Q: What does LDA (VWN) give for MnPd2In in Fm-3m?
A: The computed band gap is 0.00 eV.

Task: estimate the SCAN result for Cl6GeSr in R-3m, rhombohedral.
Answer: computed band gap 2.09 eV

Q: What does HSE06 give for neptunium trichloride (NpCl3) in P6_3/m, hexagonal?
A: The computed band gap is 3.36 eV.

Q: What does PBEsol give for As3In7Sb4 in R3, rhombohedral?
A: The computed band gap is 0.00 eV.

Q: What does optPBE-vdW give for chromium (Cr) in Im-3m, cubic (sheared by +2.25% between the [001] and [110] axes)?
A: The computed band gap is 0.00 eV.
When unstrained Cr (bcc, Im-3m) is measured, the band gap is 0 eV (a metal, no gap).

Task: estimate the LC-ωPBE result for tellurium (Te) in R-3, rhombohedral (under 1.5 GPa pressure).
Answer: computed band gap 4.94 eV
Experimentally, Te (P3121) at ambient pressure has a band gap of 0.33 eV (298 K).

Task: estimate the HISS result for As2Mo2P in Imm2, orthorhombic (10% unlike-species pairs, Imm2 ordering).
Answer: computed band gap 0.00 eV

Task: estimate the BLYP result for Zn2CrO4 in C2/c (on the lattice of Zn2WO4).
Answer: computed band gap 0.25 eV

Q: What does r2SCAN+rVV10 give for Ge4N2PbZn in P-6m2, hexagonal?
A: The computed band gap is 0.00 eV.

Q: What does HSE06 give for CoIr2Pd3 in R32, rhombohedral (at the lattice parameters of CoNi2Pd3)?
A: The computed band gap is 0.00 eV.

Q: What does HISS give for Al6IrNiRu4 in P4mm, tetragonal?
A: The computed band gap is 0.00 eV.

Task: estimate the vdW-DF result for YOI in R-3m (+2.4% biaxial strain in the (0001) plane).
Answer: computed band gap 2.40 eV

Task: estimate the WC result for Pb4HgSe5 in I4/mmm.
Answer: computed band gap 0.00 eV

Q: What does WC give for KCu4S3 in P4/mmm?
A: The computed band gap is 0.00 eV.
When KCu4S3 (P4/mmm) is measured, the band gap is 0 eV (metallic, no gap).

Q: What does DD-r2SCANH give for LiRhSnTi in F-43m, cubic?
A: The computed band gap is 1.49 eV.

Q: What does PBEsol give for BaLi4Sb2 in R-3m, rhombohedral?
A: The computed band gap is 0.45 eV.